[r²SCAN] Nb₂W₃ [I4/mmm]: mean atomic volume = 16.6 Å3/atom
[r²SCAN] BiNi₂S [Pmma]: mean atomic volume = 18.3 Å3/atom
[HSE06] BeCd₁₅O₁₆ [Im3̄m], NSP calculation: mean atomic volume = 12.6 Å3/atom
[r²SCAN] Tl2MgSiTe4 [I-42m]: mean atomic volume = 32.4 Å3/atom
[r2SCAN+rVV10] CaNi₂Si [P6₃/mmc]: mean atomic volume = 16.5 Å3/atom [lab value: volume 17.16 Å³/atom (diffraction)]
[r²SCAN] Ca₅Pt₂Sb [I4/mcm]: mean atomic volume = 27.5 Å3/atom
[r2SCAN+rVV10] AgFSrTe [P4/nmm]: mean atomic volume = 22.3 Å3/atom
[r²SCAN] Ac₃Pt₈Rb [R3m]: mean atomic volume = 21.0 Å3/atom
[r2SCAN+rVV10] NbPbTe₆ [C2/m]: mean atomic volume = 31.2 Å3/atom
[r²SCAN] O₆Sn₂Zr [P3̄1m]: mean atomic volume = 12.2 Å3/atom
[PBEsol] AlLa₂Zn₅ [Amm2]: mean atomic volume = 19.7 Å3/atom
[HSE06] Ca₈Mn₈O₃₂Si₇Zr [Cm]: mean atomic volume = 13.0 Å3/atom